compound	space group	system	measured	theory	remark	result
Ca3Ga2Ge4	C2/m, no. 12	(0 1 0) slab, 8.2 Å slab	-	DFT-LDA	doubtful: the cells may differ in a second way, such as a distortion that only some of them made, so their differences needn't come from the stated change	work function 3.61 eV
Cs2AuCdO	P21/m	(010) surface, 4.9 Å film	-	r2SCAN meta-GGA	-	ionization energy 2.81 eV
Ag4CuZn5	P4/mmm, no. 123	(1 1 0) slab, 4.2 Å slab	-	HSE06 hybrid DFT	-	work function 4.31 eV
ZrTi2Fe3	P4/mmm, no. 123	(1 1 0) slab, 6.3 Å slab	-	r2SCAN meta-GGA	doubtful	net magnetic moment 0.43 μB/atom
L12 TaRh3	-	(1 1 1) slab, 4.4 Å slab	-	r2SCAN meta-GGA	-	surface energy 2.48 J/m2
sodium copper trifluoride	Pnma, no. 62	(0 0 1) slab, 8.1 Å slab	-	HSE06 hybrid DFT	doubtful: the cells may differ in a second way, such as a distortion that only some of them made, so their differences needn't come from the stated change	surface energy 0.30 J/m2
In2SeS	P3m1, no. 156	As_{Se} center (site 2 of 3), sublattice concentration 1/9	-	HSE06+D3(BJ)	-	substitution energy 2.06 eV
AgCNS	Pnnm, no. 58	Sb_{S} center, sublattice concentration 1/16	AgCNS (C2/c): band gap 3.4 eV (powder, nanostructure, diffuse reflectance)	DFT (PBEsol)	-	theoretical widest gap near the Fermi level 1.676 eV; theoretical gap between filled and empty levels 0.000 eV
AlIn4P2Sb3	Cm, no. 8	-	-	rSCAN	doubtful: it includes the strain energy of another functional's geometry	energy of mixing from In5P2Sb3 and Al5P2Sb3 in the Imm2 structure 13.23 meV/atom
Ni5Ga2Si	I4/mmm, no. 139	(1 0 0) slab, 5.4 Å slab	-	HSE06 hybrid DFT	-	theoretical band gap 0.00 eV
Sc4Sb3Te	Cmmm, no. 65	-	-	TM	-	density of states within about 0.4 eV of the Fermi level 0.347 states/eV per atom
TaW2Mo2	R-3m, no. 166	(10-11) slab, 11.2 Å slab	-	r2SCAN+SOC	-	density of states within about 0.2 eV of the Fermi level 0.709 states/eV per atom
Sc4TiSb5	I4/mmm	(100) surface, 8.1 Å film	-	r2SCAN+D3(BJ)-ATM+SOC	-	density of states within about 0.2 eV of the Fermi level 0.476 states/eV per atom
Al2PAs	R-3m	-	-	r2SCAN+D4	-	density of states within about 0.2 eV of the Fermi level 0.272 states/eV per atom
In2Ga2P3As	Pm	Pb substituting for In (site 1 of 4), 1 in 8	-	HSE06 hybrid DFT	-	theoretical widest gap near the Fermi level 0.256 eV; theoretical gap between filled and empty levels 0.000 eV
CaLaSe2	P4/mmm, no. 123	V_{La}^0 center, 32 atoms per supercell, pure elements as reference	-	HSE06 hybrid DFT	doubtful: it includes the strain energy of another functional's geometry	formation energy 1.80 eV
HfTaS2Te2	P3m1, no. 156	V_{Hf}^0 center, 24 atoms per supercell, pure elements as reference	-	HSE06+D3(BJ)	doubtful: it includes the strain energy of another functional's geometry	formation energy 5.09 eV
CdS	P42/mnm	(110) surface, 17.5 Å film	bulk CdS (phase not stated): band gap 2.42 eV (direct, bulk)	DFT (PBEsol)	-	theoretical band gap 0.00 eV
mullite-type Bi2Al4O9	-	Ti_{Al} center (6-fold site), sublattice concentration 1/8	-	r2SCAN meta-GGA	-	theoretical widest gap near the Fermi level 3.207 eV; theoretical gap between filled and empty levels 0.000 eV
V3Te	Pm-3n, no. 223	I_{Te} center, sublattice concentration 1/8	-	HSE06 hybrid DFT	-	density of states within about 0.4 eV of the Fermi level 0.481 states/eV per atom
CaMnNiP2	I-4m2	(100) surface, 7.5 Å film	-	DFT (PBEsol)	-	work function 3.99 eV
Ti6Ir5	Cmmm	(010) surface, 19.0 Å film	-	HSE06 hybrid DFT	-	work function 4.36 eV
rhombohedral lanthanum orthoferrite	R-3c, no. 167	-	LaFeO3 (perovskite, Pnma): density 6.631 g/cm³ (from unit-cell volume)	r2SCAN meta-GGA	-	density 6.624 g/cm³; mean distance to the nearest neighbour 2.086 Å; lattice constant a 5.605 Å; lattice constant c 13.42 Å; mean distance from Fe to its 6 nearest neighbours 2.009 Å
KMg2Cd2As3	R-3m, no. 166	V_{As}^0 center (4-fold site), supercell of 32 atoms	-	HSE06 hybrid DFT	-	theoretical widest gap near the Fermi level 0.356 eV; theoretical gap between filled and empty levels 0.000 eV
GaAlNSb	Cc, no. 9	(0 1 0) slab, 7.5 Å slab	-	HISS+SOC	-	ionization energy 4.89 eV
MgPd2Ga	P4/mmm, no. 123	Ga_{Mg}^0 center, 32 atoms per supercell, pure elements as reference	-	DFT (PBEsol)	-	formation energy 0.28 eV
scandium monoselenide	P6_3/mmc, no. 194	V_{Se}^0 center (site 1 of 2), supercell of 32 atoms	-	SG4	-	density of states within about 0.4 eV of the Fermi level 0.524 states/eV per atom
Zr3Ir4	R-3, no. 148	Pt_{Ir} center (14-fold site), sublattice concentration 1/16	-	DFT (PBEsol)	-	density of states within about 0.4 eV of the Fermi level 0.585 states/eV per atom
CrTaC2	P4/mmm	(110) surface, 4.3 Å film	-	HSE06 hybrid DFT	doubtful	work function 3.64 eV
La3Al4Si6	P-3m1, no. 164	V_{Al}^0 center (site 1 of 2), supercell of 52 atoms	-	r2SCAN meta-GGA	-	density of states within about 0.4 eV of the Fermi level 0.278 states/eV per atom
SrZrGe2O7	C2, no. 5	N_{O} center (site 3 of 4), sublattice concentration 1/21	-	HSE06 hybrid DFT	-	theoretical widest gap near the Fermi level 2.878 eV; theoretical gap between filled and empty levels 2.878 eV; net spin moment of the cell 1 μB; largest spin moment on one atom 0.663 μB
Ni2B2ClF9	P1	far pair	-	HSE06 hybrid DFT	not the ground state	theoretical widest gap near the Fermi level 4.817 eV; theoretical gap between filled and empty levels 4.817 eV; net spin moment of the cell 8 μB; largest spin moment on one atom 1.799 μB